DFT results

[r²SCAN] Mg2Ru5AlB2 (P4/mbm, no. 127): resistivity–mean free path product along the worst axis = 20.0 ×10⁻¹⁶ Ω m², charge-current spin polarization Pj = 13 %
[r²SCAN] ZrCoIn5 (P4/mmm, no. 123): average interband contribution to Im(ε) in the 800–2500 nm range = 26
[r²SCAN+rVV10] LiAgCeCl6 (P-31c, no. 163): principal component of the electric field gradient at the lithium site = -0.017 ×10²¹ V/m², Li-site field-gradient asymmetry parameter = 0.00, unsigned quadrupole coupling constant (QCC) of Li = 0.016 MHz, highest pure quadrupole resonance frequency of lithium = 0.008 MHz, principal component of the electric field gradient at the silver site = -0.29 ×10²¹ V/m², Ag-site field-gradient asymmetry parameter = 0.00
[r²SCAN+rVV10] Sr4Se3 (R-3m): 400–700 nm absorption cross section per volume of a sphere in water in the small-particle limit = 5.4 μm²/μm³, 700–1350 nm absorption cross section per volume of a sphere in water in the small-particle limit = 11 μm²/μm³
[r²SCAN] orthorhombic perovskite BTO: slope of Eg versus pressure = -41.4 meV/GPa, calculated band-gap deformation potential dE_g/d ln V = 4.61 eV, calculated change in the smallest direct energy gap per unit volumetric strain = 8.90 eV, inverse volume compressibility = 111 GPa; vs lab value: bulk modulus 116 GPa (orthorhombic perovskite, 225 K, high-pressure neutron powder diffraction)
[r²SCAN+rVV10] La4As2N2Se (C2/m): modulus of rigidity (G) = 28.0 GPa, Young's modulus E = 69.8 GPa, Poisson's ratio = 0.24, crystal density = 5.48 g/cm³, inverse volume compressibility = 41.9 GPa, elastic anisotropy index Aᵁ = 0.90
[HSE06] Mn2O(BO3) (P2_1/c, no. 14): calculated bandgap = 2.51 eV
[r²SCAN] Sc3NiSi2 (Pnma, no. 62): CIELAB lightness = 75, CIE a* = 2, b* = 4, CIELAB chroma C* = 4